Computed values

DFT-r2SCAN gives TaNbInC (tantalum niobium indium carbide) in P-3m1 a bulk modulus of 176 GPa.
DFT-r2SCAN predicts that Ag2Cu7 in P-31m has a crystal density of 9.479 g/cc, an average nearest-neighbour interatomic distance of 2.539 angstrom, a lattice constant a of 4.586 angstrom, a c lattice constant of 6.352 angstrom and a mean distance between the silver site and the 12 closest atoms of 2.662 angstrom.
DFT-HSE06 gives wolframite TaInO4 in P2/c ((001) in-plane biaxial strain of +0.5%) a computed energy gap of 5.26 eV.
DFT-PBEsol predicts that SrMoS4 (strontium molybdenum sulfide) in I41/amd ((001) in-plane biaxial strain of +4.5%) has a hole eff. mass (directional harmonic avg.) of 1.820 mₑ, an E(ε) − E(0) of 14.43 meV per atom and a mean in-plane stress (negative in compression) of 1.674 GPa.
rVV10 predicts that HfTi3CN3 in P4/mmm (under uniaxial strain of +4.5% in the [110] direction) has a N(E) within ~0.2 eV of E_F of 0.411 states/eV per atom.
r2SCAN+D3(BJ) gives C12H8AgN5O3 in C2 (at 3 GPa) a cell volume per atom of 9.3 Å3/atom. Measurements on C12H8AgN5O3 (C2) at ambient pressure find a volume of 11.46 Å³/atom (293 K, diffraction).
DFT-HSE06 gives Cd2FeHgTe4 in Pmm2 a first-shell Hg bond distance (max.) of 2.838 angstrom.
RS-DDH gives AlPSe in P21/m a computed energy gap of 1.69 eV.
DFT-HSE06 predicts that cubic CaF2 (under uniaxial strain of +1% in the [111] direction) has a computed energy gap of 9.33 eV. In the lab, unstrained CaF2 (Fm-3m) shows a band gap of 12.1 eV (bulk).
PET-OMat-S (machine-learned potential) gives FeCo4Si2 (iron cobalt silicide) in R-3m a minimum optical phonon frequency ω_min at the Γ point (imaginary modes negative) of 154.4 cm^-1.
r2SCAN+rVV10 predicts that NiS2F2 in C2/m has a cell volume per atom of 15.2 Å3/atom.
MS1 predicts that GaMo4Te4Se4 in F-43m has a N(E) within ~0.4 eV of E_F of 0.547 states/eV per atom, a near-E_F spin polarization of -17.31 % and a largest local spin magnetic moment μ_spin of 0.210 μ_B.
DFT-r2SCAN gives FrK2Cu3Sb2 (francium potassium copper antimonide) in R-3m a crystal density of 4.997 g/cc, an average nearest-neighbour interatomic distance of 2.962 angstrom, a lattice constant a of 6.169 angstrom, a c lattice constant of 22.24 angstrom and a mean distance between the copper site and the 2 closest atoms of 2.512 angstrom.
PBEsol+D3 predicts that SnCa6SiO2 in P4/mmm ((110) in-plane biaxial strain of +1.2%) has a cell volume per atom of 21.0 Å3/atom.
DFT-r2SCAN predicts that HgZn4Te5 (mercury zinc telluride) in R3m has an electron effective mass m* of 0.08 mₑ.
MACE-MPA-0 (machine-learned potential) predicts that BaMg5Hg2 intermetallic in Immm has a ΔE_f of -0.24 eV atom⁻¹.